MACE-MPA-0 (machine-learned potential) gives TaPd6Al (P4/mmm) a shear modulus (VRH average) of 87.57 GPa, an E_VRH of 228.5 GPa, a C11 of 287.2 GPa, a C12 of 155.1 GPa, a C13 of 149.4 GPa and a C33 of 271.6 GPa.
optB88-vdW gives Y2TeS (R-3m) a volume per atom of 25 Å^3/atom.
HSE03+SOC predicts that Ta2W2Ti (C2/m) has an average DOS within approximately ±0.2 eV of the Fermi level of 0.798 states/eV per atom.
rigid-ion Morse (force field) gives CaZrSn2O7 (C2) a shear modulus (VRH average) of 23.70 GPa, an E_VRH of 66.42 GPa, a Poisson's ratio (Hill) of 0.402, a speed of sound (longitudinal, polycrystalline) of 5.522 km/s, a polycrystalline transverse sound velocity of 2.240 km/s and a Debye temperature from elastic wave velocities of 303.8 K.
HSE predicts that LaMgNi2Ga2 (P-3m1) (at 3 GPa) has a min. optical phonon freq. at Γ (imag. as negative) of 100.6 cm^-1.
GFN1-xTB (tight binding) predicts that Ga4AsP2Sb (I-4) has a volume per atom of 24 Å^3/atom.
r2SCAN+rVV10 predicts that Ni3V2O8 (Cmce) has a maximum spin magnetic moment on a single atom of 1.635 μB. In the lab, it shows an ordered moment of 2.4 μB (single crystal, for Ni, 0.1 K, single-crystal neutron diffraction).
optB88-vdW gives CdHg4Se3Te2 (Imm2) a calculated band gap Eg of 0.0 eV.